Formula & Symmetry & Functional & Formation energy [eV per atom] & observed \\
\hline
Pt$_2$Al$_3$ & P6$_3$/mmc, No. 194 & LDA & -0.8 & Pt2Al3 (P-3m1): formation enthalpy = -475 kJ/mol, or -0.9846 eV/atom (quoted from the de Boer and Pretorius compilations) \\